## MgTiRuIr [F$\bar{4}$3m], (111)-plane biaxial strain: +2%
OFR2 results
atomic volume: 15 Å^3/atom

## HfPdCuIn [F-43m], +3% biaxial strain in the (110) plane
HSE03 results
atomic volume: 18 Å^3/atom

## PdAuAgIn [I$\bar{4}$m2]
HISS results
atomic volume: 17 Å^3/atom

## Hg$_{2}$Zn$_{4}$Se$_{3}$Te$_{3}$ [P3m1]
DFT (PBEsol) results
atomic volume: 27 Å^3/atom

## β-tin
r2SCAN+rVV10 results
atomic volume: 27 Å^3/atom
experimental value: volume 27.05 Å³/atom (diffraction)

## BiSbP$_{2}$S$_{2}$ [P1]
PET-MAD-S 1.6+D3(BJ) (machine-learned potential) results
atomic volume: 27 Å^3/atom

## MnRh [Pm$\bar{3}$m], (110)-plane biaxial strain: +2.4%
SCAN+rVV10 results
atomic volume: 14 Å^3/atom
experimental value: unstrained MnRh (Pm-3m): volume 14.20 Å³/atom (diffraction)

## ordered CdS$_{0.8}$Se$_{0.2}$ [R3m]
DFT (PBEsol) results
atomic volume: 25 Å^3/atom

## ordered Ge$_{0.75}$Si$_{0.25}$ [R3m], (0001)-plane biaxial strain: +1%
DFT-LDA results
atomic volume: 22 Å^3/atom

## La$_{2}$AlTe [Cmcm]
HSE06 hybrid DFT results
atomic volume: 32 Å^3/atom

## Ti2HgCl4 [C2/m], at 1 GPa
PET-OMAD-S+D3(BJ) (machine-learned potential) results
atomic volume: 21 Å^3/atom

## ordered Cd$_{0.8}$Mg$_{0.2}$Te [R3m]
PET-MAD-S 1.6+D3(BJ) (machine-learned potential) results
atomic volume: 34 Å^3/atom

## CaZnGe [Cmcm]
HISS results
atomic volume: 22 Å^3/atom

## InMnO$_{3}$ [P6$_{3}$/mmc], pressure: 3 GPa
DFT-LDA results
atomic volume: 11 Å^3/atom

## InSnIBr$_{2}$ [C2/m]
HSE06 hybrid DFT results
atomic volume: 41 Å^3/atom

## CsLiTe [P4/nmm]
PBEsol+D3(BJ) results
atomic volume: 32 Å^3/atom

## beta-BaHfP$_{2}$O$_{8}$
r2SCAN meta-GGA results
atomic volume: 15 Å^3/atom

## L10 AuCu [P4/mmm], -1% uniaxial strain along [110]
PET-OMat-S (machine-learned potential) results
atomic volume: 15 Å^3/atom
experimental value: unstrained AuCu (P4/mmm): volume 14.39 Å³/atom (diffraction)

## TeO2 [C2], at 3 GPa
DFT (PBEsol) results
atomic volume: 14 Å^3/atom
experimental value: TeO2 (P41212) at ambient pressure: volume 14.66 Å³/atom (diffraction)

## ScAgSi [P$\bar{6}$m2]
vdW-DF3-opt1 results
atomic volume: 17 Å^3/atom

## Cu2SnGeO6 [Pmm2]
r2SCAN+D3(BJ) results
remark: not the ground state; doubtful: two programs disagree under rVV10
atomic volume: 12 Å^3/atom

## double perovskite Ba$_{2}$CdTeO$_{6}$
mBEEF results
atomic volume: 15 Å^3/atom

## Ba2In2O5 [I-42m]
r2SCAN+D3(BJ) results
atomic volume: 17 Å^3/atom
experimental value: Ba2In2O5 (Ima2): volume 16.97 Å³/atom (diffraction)

## CsCaCO$_{3}$F [P$\bar{6}$m2]
DFT (PBEsol) results
atomic volume: 16 Å^3/atom
experimental value: CsCaCO3F (P-62m): volume 16.19 Å³/atom (293 K, diffraction)